LAK gives LaTi2BiO6 in R32 an average DOS within approximately ±0.4 eV of the Fermi level of 0.461 states/eV per atom.
SCAN gives neutral V_N in ZrNCl in R-3m (pure-element reservoirs, 24-atom supercell) (remark: doubtful: it includes the strain energy of another functional's geometry) a defect formation enthalpy ΔHf of 3.6 eV.
LDA predicts that NiSb2 in Pnnm has a V/N of 20 Å³/atom. In the lab, it shows a volume of 20.95 Å³/atom (diffraction).
MACE-MPA-0 (machine-learned potential) gives YAlO3 in R-3 a V/N of 12 Å³/atom. When YAlO3 (P63/mmc) is measured, the volume is 12.34 Å³/atom (diffraction).
GGA-PBE gives In_Sn (next to 4 Ge) in Sn2SiGe3 in P3m1 (1/8 substitution) an average DOS within approximately ±0.4 eV of the Fermi level of 0.137 states/eV per atom.
LDA gives the (100) PdNiGe2 surface in Pmn21 (film thickness 5.3 Å) (remark: doubtful: it includes the strain energy of another functional's geometry) an E_surf of 1.6 J m-2.
GGA-PBEsol predicts that Cs3RbF4 in Pm-3m has an electron band mass of 0.42 m₀.
SevenNet-0+D3(BJ) (machine-learned potential) predicts that neutral F_i in RbNaH2O2 in Pm (+1% biaxial strain in the (001) plane of the ordered structure, 36-atom supercell, referenced to the pure elements) has a defect formation enthalpy ΔHf of -3.1 eV.
rSCAN predicts that neutral V_Al (next to 1 As and 3 Sb) in ordered AlAs0.5Sb0.5 in R3m (periodic cell with 28 atoms) has a computed gap between the highest occupied and lowest unoccupied levels of 0.000 eV.
PET-MAD-S 1.6 (machine-learned potential) gives the (100) ordered Sc0.6In0.4N surface in C2/m (film thickness 9.2 Å) an E_surf of 2.7 J m-2.
GGA-PBEsol predicts that TaNSe in P21/c has a unit-cell edge length a of 5.337 Å, a lattice constant b of 5.760 Å, a c-axis lattice parameter of 5.646 Å, a mass per unit volume of 10.57 g cm⁻³, an average nearest-neighbor distance of 2.223 Å and a ∠(a, c) of the conventional cell of 97.30 degrees.
r²SCAN gives ordered Ge0.5Si0.5O2 in C2 (remark: doubtful) a harmonic average of the effective mass of holes over crystal directions of 4.591 m₀.
LDA gives an ultrathin sheet of WS2 a computed maximum gap around the Fermi energy of 1.980 eV and a computed gap between the highest occupied and lowest unoccupied levels of 1.980 eV.
MACE-MPA-0 (machine-learned potential) gives In_Si (site 1 of 2) in ordered Sn0.25Si0.75O2 in C2/m (1/9 substitution) a ΔE_sub of 4.7 eV.
HSE06@PBE predicts that a thin film exposing the (001) face of Sr2PdO3 (thickness ~13 Å, Ba replacing the outermost Sr atoms) has a computed smallest valence-to-conduction band gap at the same k-point of 2.292 eV.
WC predicts that the (001) AgAl surface in I41/amd (film thickness 12.5 Å) (remark: doubtful) has an average DOS within approximately ±0.2 eV of the Fermi level of 0.454 states/eV per atom.
GGA-PBE gives TiAl3O6 in R3 a largest local magnetic moment (spin contribution) of 0.854 μ_B.
LDA predicts that an ultrathin sheet of ordered PtSe1.5Te0.5 in P3m1 (2 layers thick) has an average DOS within approximately ±0.2 eV of the Fermi level of 0.283 states/eV per atom.
vdW-DF-C09 predicts that a neutral H interstitial in 1T-HfS2 in P-3m1 (under +3% of biaxial strain in the (0001) plane, 27-atom cell) (remark: doubtful: the moment doesn't fit the electron count, so bands are partly filled on this k-mesh) has a total spin magnetic moment of the cell of 0.858 μ_B and a largest local magnetic moment (spin contribution) of 0.080 μ_B.
optB86b-vdW predicts that the (11-20) TiTaSi2 surface in R-3m (film thickness 3.6 Å) has a vacuum work function of 4.6 eV.
rigid-ion Morse (force field) gives the (100) MgSiO3 surface in C2/m (film thickness 10.3 Å) an E_surf of 1.2 J m-2.
GGA-PBEsol predicts that the (11-20) Ge5C surface in P3m1 (film thickness 7.5 Å) has an E_surf of 0.7 J m-2.
HSE06+D3(BJ) gives neutral V_Bi in Na3BiO4 in P2/c (periodic cell with 32 atoms) a computed gap between the highest occupied and lowest unoccupied levels of 0.206 eV, a total spin magnetic moment of the cell of 5 μ_B and a largest local magnetic moment (spin contribution) of 0.769 μ_B.
GGA-PBEsol gives the (100) surface of ε-Ag3Sn in Pmmn (4.8 Å film) an average DOS within approximately ±0.2 eV of the Fermi level of 0.472 states/eV per atom.
GGA-PBE predicts that cubic InN (remark: doubtful) has a polycrystalline longitudinal sound velocity of 5.277 km s⁻¹, a polycrystalline transverse sound velocity of 2.695 km s⁻¹ and a Debye temperature ΘD from the average sound velocity of 355.8 K. Measurements on InN (P63mc) find a Debye temperature of 660 K (298 K).
PET-OMat-S (machine-learned potential) gives Cu substituting for Cd in CdCr2S4 in I41/amd (1 in 4) a ΔE_sub of 0.7 eV.
MACE-MPA-0 (machine-learned potential) gives HfZr2TiO8 in C222 a V/N of 14 Å³/atom.
r²SCAN predicts that PtAg3Cu4 in R3m has a computed electronic band gap of 0.0 eV.
GGA-PBE predicts that Sn_Lu in LuAlO3 in R3m (1/7 substitution) has a largest local magnetic moment (spin contribution) of 0.317 μ_B.
optB88-vdW gives ordered W0.5Mo0.5Te2 in Pm an average DOS within approximately ±0.4 eV of the Fermi level of 0.334 states/eV per atom.
RPBE gives a thin film exposing the (110) face of CoAl (thickness ~8 Å, Ti replacing the outermost Al atoms) a vacuum work function of 4.5 eV.
LDA predicts that BaSrTi2Te6 in P-6m2 (remark: doubtful: it includes the strain energy of another functional's geometry) has an E_f of -1.0 eV atom⁻¹.